Simulation summary

DFT (r2SCAN) predicts that orthorhombic NiFeO4H2 [No. 43] has a volume of 7.8 Å³/atom. DFT (r2SCAN) predicts that hexagonal PtLiK [No. 194] has a volume of 24.7 Å³/atom. r2SCAN+D4 gives tetragonal LuTeF7 [No. 90] a volume of 13.7 Å³/atom. DFT (r2SCAN) gives Zr4AsP3 [P-3m1] a volume of 19.2 Å³/atom. DFT (r2SCAN) gives tetragonal NbON [No. 109] a volume of 13.2 Å³/atom. Experimentally, NbON (P21/c) has a volume of 10.65 Å³/atom (diffraction). DFT (r2SCAN) predicts that Ti3Ta3Si2B [P-62m] (no spin) has a volume of 15.1 Å³/atom. r2SCAN+rVV10 predicts that Na2Mn3S4 [Ibam] has a volume of 20.8 Å³/atom. r2SCAN+rVV10 gives rhombohedral Bi2CaTe4 [No. 166] a volume of 34.4 Å³/atom. DFT (r2SCAN) predicts that trigonal NaYC2O6 [No. 163] has a volume of 12.0 Å³/atom. r2SCANh predicts that orthorhombic RuMg2H4 [No. 63] has a volume of 9.9 Å³/atom. As measured, it has a volume of 10.00 Å³/atom (diffraction). DFT (r2SCAN) predicts that tetragonal Mn2LiKP2 [No. 129] has a volume of 19.5 Å³/atom. DFT (r2SCAN) gives cubic CdCsCl3 [No. 221] a volume of 29.1 Å³/atom. When it is measured, the volume is 28.12 Å³/atom (diffraction). r2SCAN+rVV10 predicts that MgP4 [P21/c] has a volume of 19.5 Å³/atom. When it is measured, the volume is 19.46 Å³/atom (diffraction). DFT (r2SCAN) predicts that rhombohedral Co7Nb6As7 [No. 146] has a volume of 15.7 Å³/atom. r2SCAN+rVV10 gives orthorhombic Bi3LiO4Br2 [No. 38] a volume of 18.8 Å³/atom. DFT (PBE) gives orthorhombic As [No. 65] a volume of 21.7 Å³/atom. Experiment gives As (R-3m) a volume of 21.30 Å³/atom (4 K, diffraction).